* Ca2NiCu (space group No. 38): MACE-MPA-0 (machine-learned potential) atomic volume 23.1 Å3/atom
* ordered Sr0.25Ca0.75Ge (space group No. 8): MACE-MPA-0 (machine-learned potential) atomic volume 26.1 Å3/atom
* tetragonal BaNi2As2: SevenNet-l3i5 (machine-learned potential) atomic volume 20.3 Å3/atom
* CdHgS2 (space group P-4m2), at 2 GPa: Stillinger-Weber (force field) atomic volume 24.3 Å3/atom
* MnCoNiIn (space group No. 216): DFT (LDA) atomic volume 12.6 Å3/atom
* altaite (PbTe), +1.2% uniaxial deformation along [111]: DFT-PBEsol atomic volume 33.6 Å3/atom [measured: unstrained PbTe (Fm-3m): volume = 33.61 Å³/atom (298 K, diffraction)]
* Ta4Ni3 (space group No. 191): hybrid DFT (HSE06) atomic volume 14.6 Å3/atom
* ZrNb2W (space group No. 123): DFT (r2SCAN) atomic volume 18.6 Å3/atom
* CaZnSn (space group No. 216): hybrid DFT (HSE06) atomic volume 25.1 Å3/atom [measured: CaZnSn (P63mc): volume = 23.86 Å³/atom (diffraction)]
* GaAl3AsSb3 (space group No. 156), -1.2% uniaxial deformation along [0001]: revM06 atomic volume 27.0 Å3/atom
* eta-Ti3N2 (space group No. 166), at 15 GPa: DFT-PBEsol atomic volume 10.3 Å3/atom
* TaWN2 (space group No. 36): r2SCAN+SOC atomic volume 10.5 Å3/atom
* AcCuSO6 (space group No. 149): r2SCAN+rVV10 atomic volume 12.1 Å3/atom
* MgGa2Te4 (space group No. 111): SOGGA atomic volume 30.9 Å3/atom
* ordered Ga0.5Al0.5P (space group No. 25): DFT (r2SCAN) atomic volume 20.4 Å3/atom
* Y2O2Te (space group No. 139), +1.6% uniaxial deformation along [100]: DFT-PBEsol atomic volume 18.8 Å3/atom